KAs4O6Br (P6/mmm): theory against experiment

### Lattice constant c
| source | value | notes |
|---|---|---|
| r²SCAN | 9.009 Å | calculated |
| HSE06 | 9.222 Å | calculated |
| GGA-PBE | 9.314 Å | calculated |
| experiment | 8.955 Å | diffraction |

### Lattice constant a
| source | value | notes |
|---|---|---|
| r²SCAN | 5.267 Å | calculated |
| HSE06 | 5.263 Å | calculated |
| GGA-PBE | 5.35 Å | calculated |
| experiment | 5.257 Å | X-ray diffraction |
| experiment | 5.26 Å | diffraction |

### Volume
| source | value | notes |
|---|---|---|
| r2SCAN+rVV10 | 17.53 Å³/atom | calculated |
| rev-vdW-DF2 | 18.06 Å³/atom | calculated |
| vdW-DF-cx | 17.87 Å³/atom | calculated |
| PET-MAD-S 1.6 (machine-learned potential) | 18.1 Å³/atom | calculated |
| GGA-PBEsol | 18.02 Å³/atom | calculated |
| HSE06 | 18.49 Å³/atom | calculated |
| LDA | 16.94 Å³/atom | calculated |
| GGA-PBE | 19.19 Å³/atom | calculated |
| SevenNet-l3i5 (machine-learned potential) | 19.11 Å³/atom | calculated |
| MS2 | 18.24 Å³/atom | calculated |
| vdW-DF3-opt2 | 17.87 Å³/atom | calculated |
| SCAN+rVV10 | 17.59 Å³/atom | calculated |
| r²SCAN | 18.07 Å³/atom | calculated |
| PET-OMAD-S (machine-learned potential) | 18.26 Å³/atom | calculated |
| experiment | 17.86 Å³/atom | diffraction |
| experiment | 17.91 Å³/atom | diffraction |